Crystal	Space group	measured	Functional	Volume [Å^3/atom]
Cs2GeF6	Fm-3m, #225	volume = 20.18 Å³/atom (diffraction)	hybrid DFT (HSE06)	21
GaV3Ta2	P6_3/mmc, #194	-	DFT (r2SCAN)	15
Mo5VK2S6	Pm, #6	-	r²SCAN+rVV10	20
AgBr5Cl4	P-4	-	r²SCAN+rVV10	29
PbTi(BO3)2	R-3	-	hybrid DFT (HSE06)	11
rhombohedral graphitic C3N4	-	-	r²SCAN+rVV10	9
Cs2Br5F	P4mm, #99	-	r²SCAN+rVV10	39
CsIBr2	R-3m, #166	-	r²SCAN+rVV10	38
NbS2	P-3m1	-	DFT (r2SCAN)	20
Pt7Sn3Se12	P3m1	-	hybrid DFT (HSE06)	25
Al3Ta2Zr3B	P6_3/mcm, #193	-	DFT (r2SCAN)	17
AgTaO3	C2/c	AgTaO3 (R3c): volume = 12.10 Å³/atom (diffraction)	DFT (r2SCAN)	14
Al4Cu2CoFe2	I4/mmm, #139	-	DFT (r2SCAN)	12
BaN2	C2/c, #15	volume = 18.37 Å³/atom (295 K, diffraction)	r²SCAN+D3	18
Br3Cl	Pma2	-	r²SCAN+D4	33
Sn3Sr	R-3m, #166	-	DFT (r2SCAN)	30